crystal & space group & system & method & remark & result & observed \\
\hline
Pb2FeNbO6 & Fm-3m & [110] axis strained uniaxially by +1.6% & PET-OMat-S (machine-learned potential) & not the ground state & strain energy Es 1.702 meV/atom; stress along the uniaxial loading direction (positive for tension) 2.939 GPa & - \\
C4F6 & R-3m & (0001) biaxial strain, ε = +3% & rVV10 & - & strain energy Es 1.415 meV/atom; avg. in-plane stress (+ = tension) 0.496 GPa & - \\
Pd6SiC2 & P-6 & - & MS-B86bl & - & enthalpy of formation 0.21 eV per atom & - \\
Na2CaBr4 & I4/mmm & - & evGW@r²SCAN & - & theoretical Eg 6.69 eV & - \\
CsLiCdSe2 & P2/m & - & PET-MAD-S 1.6 (machine-learned potential) & - & mean atomic volume 28.9 A^3/atom & - \\
VB3 & R-3m & [1-100] axis strained uniaxially by +0.8% & r2SCAN & - & mean atomic volume 7.8 A^3/atom & - \\
Pd5AuCu8 & Amm2 & - & r2SCAN & - & mean atomic volume 13.2 A^3/atom & - \\
C10H18Br2N4S2Sn & P-1 & - & rVV10 & doubtful: the cell isn't fully relaxed & mean atomic volume 11.3 A^3/atom & volume 11.75 Å³/atom (293 K, diffraction) \\